As measured, LaRu4Sb12 (Im-3) has a bulk modulus of 98 GPa (filled skutterudite). PBEsol, Reuss's bound at 300 K, on the crystal relaxed again in that predicts that filled skutterudite LaRu4Sb12 has a bulk modulus of 102 GPa.
Measurements on Cu2 La1 (P6/mmm) find a = 4.345, c = 3.819 Å (diffraction). r2SCAN+rVV10 gives Cu2 La1 [P6/mmm, no. 191] a lattice constant a of 4.283 angstrom and a cell parameter along the c axis of 3.831 angstrom.
In experiments on Be2C (Fm-3m), the volume is 6.77 Å³/atom (diffraction). B3LYP gives antifluorite Be2C a mean atomic volume of 6.7 Å3/atom.
Measurements on O4 V1 Y1 (I41/amd) find a static permittivity of 11.03 (polycrystal, microwave TE01δ resonator). r2SCAN+rVV10 gives O4 V1 Y1 [I41/amd, no. 141] a total (electronic + ionic) dielectric constant of 10.9.
B3LYP predicts that La3Si2 [P4/mbm] has a mean atomic volume of 29.4 Å3/atom.
BLYP gives Eu1 Ir2 Si2 [I4/mmm, no. 139] (remark: in its own antiferromagnetic order) a net magnetic moment μ of 0.00 μ_B/atom.
As measured, FeGe (P213) has a saturation moment per atom of 0.5 μB (cubic B20). DFT (PBE) gives B20 FeGe [P213, no. 198] a net magnetic moment μ of 0.53 μ_B/atom.
r2SCAN+rVV10 predicts that tolbachite (CuCl2) [C2/m] (remark: in its own antiferromagnetic order) has a net magnetic moment μ of 0.00 μ_B/atom.
In the lab, ScF3 (Pm-3m) shows a bulk modulus of 61 GPa (290 K, neutron powder diffraction). revPBE+D3 gives ReO3-type ScF3 a bulk modulus of 87 GPa.
Experiment gives GeS2 (P21/c) a volume of 25.78 Å³/atom (diffraction). revTPSS predicts that beta-GeS2 [P21/c] (remark: it relaxed far from the starting structure) has a mean atomic volume of 34.6 Å3/atom.
DFT (PBEsol) predicts that chalcopyrite CdSnP2 has a mean atomic volume of 25.0 Å3/atom.
In experiments on TiO2 (I41/amd), the formation enthalpy is -3.246 eV/atom (anatase, 298 K). DFT (r2SCAN) gives anatase (TiO2) a heat of formation of -3.33 eV/atom.
In experiments on Cr3C2 (Pnma), the bulk modulus is 292 GPa (powder, synchrotron XRD in a diamond anvil cell to 44.5 GPa). revTPSS gives Cr3C2 [Pnma] a bulk modulus of 345 GPa.
In the lab, CdMoTeO6 (P-421m) shows a band gap of 3.59 eV (tetragonal). revPBE gives CdMoTeO6 [P-421m] (remark: it relaxed far from the starting structure) a calculated E_gap of 3.41 eV.
r2SCAN+rVV10 predicts that alpha-Ta5Si3 [I4/mcm, no. 140] has a cohesive energy per atom of 7.70 eV/atom.
optB86b-vdW predicts that Ba4 O10 Ru3 [Cmce, no. 64] has a heat of formation of -2.13 eV/atom.